Calculated properties

tetragonal NbNiAl2 [I-4m2] by MACE-MPA-0 (machine-learned potential) => bulk modulus B 148 GPa
tetragonal YRu2Si2 [I4/mmm], calcium dopant on an yttrium site (Ca_Y), 1 in 5 by PBEsol => substitution energy E_sub 1.1 eV
orthorhombic Li2SiO3 (lithium metasilicate) [Cmc21] by PBEsol => cell volume per atom 10 Å³ per atom [measured: volume 9.84 Å³/atom (diffraction)]
Ga2TeSe [P3m1], As substituting for Te (site 2 of 2), 1 in 8 by PBE+D3(BJ) => a-axis length 3.933 Å, c-axis lattice parameter 15.88 Å, avg. dopant–NN distance (3 neighbors) 2.445 Å, lattice volume change on a per-atom basis -2.319 %
monoclinic ordered Mg0.25Zn0.75O [Cm] by PBE => average distance between Mg and its 4 nearest neighbours 1.987 Å
α-PbO2-type germania [Pbcn], aluminum dopant on a germanium site (Al_Ge), 1 in 8 by r²SCAN => theoretical widest band gap in the vicinity of the Fermi level 2.843 eV, theoretical HOMO-LUMO gap 0.000 eV [measured: undoped GeO2 (rutile, P42/mnm): band gap 4.68 eV (10 K, optical absorption)]
corundum-type gallium(III) oxide (0001), 4.5 Å film by PBEsol => E_vac − E_CBM 3.8 eV [measured: Ga2O3 (β): electron affinity 4 eV (bulk)]
trigonal TiSn2S6 [P-3m1], neutral sulfur antisite on the tin site (S_Sn), 36-atom cell, from the pure elements by PET-OMat-S+D3(BJ) (machine-learned potential) (remark: doubtful: the cells may differ in a second way, such as a distortion that only some of them made, so their differences needn't come from the stated change) => defect formation energy 2.6 eV
tetragonal Ba2Mg4Pb3Sb [P-4m2] by PBEsol => crystallographic density D_x 6.259 g/cc, average nearest-neighbor distance 3.057 Å, a-axis length 4.981 Å, c-axis lattice parameter 11.93 Å, average distance between Pb and its 4 nearest neighbours 2.928 Å, average distance between Sb and its 4 nearest neighbours 2.930 Å
monoclinic ordered GeS0.5Te0.5 (0 1 0) [Cm], 9.9 Å film by LDA => ionisation energy 4.9 eV
chromium gallium carbide MAX phase, neutral missing gallium atom (v_Ga), 32-atom cell by PBEsol => mean outward relaxation of the nearest neighbours around the defect 0.009 Å, largest host-atom relaxation distance 0.023 Å
trigonal GaB2As3 [P3m1], neutral interstitial copper atom (Cu_i), 24-atom cell, from the pure elements by PBEsol => defect formation energy 2.5 eV
trigonal Li3LaCSe (11-20) [P3m1], 6.1 Å film by HSE06@PBE => E_vac − E_CBM 1.9 eV
monoclinic PtPdSe3S [P21] by HSE06@PBE => theoretical widest band gap in the vicinity of the Fermi level 1.166 eV, theoretical HOMO-LUMO gap 1.166 eV
tetragonal InGa2Sb3 [I-4m2] by PET-MAD-S 1.6 (machine-learned potential) => elastic stiffness constant C44 33.51 GPa, VRH Poisson's ratio 0.264, empirically predicted hardness H_V 3.843 GPa, isotropic aggregate V_P 3.781 km/s, speed of sound (shear waves, polycrystal) 2.142 km/s, Debye temperature (elastic) 225.9 K
monoclinic ordered Ti1.5Zr1.5N2 [Cm] by PBEsol => cell volume per atom 13 Å³ per atom